First-principles data

Formula & Symmetry & System & Functional & Remark & Volume [Å³/atom] & measured \\
\hline
Pt$_4$Al$_5$In & #8 & - & r2SCAN & - & 17 & - \\
Li$_4$NCl & #166 & - & WC & - & 13 & - \\
Au$_2$CoGeS$_4$ & #31 & spins antiparallel between neighbouring (001) planes & PBEsol & - & 20 & - \\
Ru$_3$Ni$_3$Ge$_2$Si$_2$ & #8 & (010)-plane biaxial strain: +1% & HSE06 & - & 14 & - \\
Na₂CaHfTe₄ & P2/m, no. 10 & ε_biax = +2% in the (010) plane & PBEsol & - & 30 & - \\
PtCu$_6$In & #187 & under 2.5 GPa & PBEsol & - & 13 & - \\
ramsdellite titanium dioxide & - & [010] axis strained uniaxially by -1.5% & HSE06 & - & 11 & unstrained TiO2 (Pnma): volume = 11.43 Å³/atom (diffraction) \\
Sr2RuAlO6 & Fm-3m & +2% biaxial strain in the (001) plane & PBEsol & not the ground state & 12 & - \\
Li4FeN2 & Immm & - & PBEsol & doubtful: this method may have relaxed the cell to another structure than the given one & 12 & - \\
CuAuAl$_2$Se$_4$ & #82 & under 2 GPa & r2SCAN & - & 22 & - \\
ZrCo3 & Pm-3m & - & PBEsol & - & 13 & - \\
Ti$_2$GaN MAX phase & - & [0001] axis strained uniaxially by +0.75% & r2SCAN & - & 13 & - \\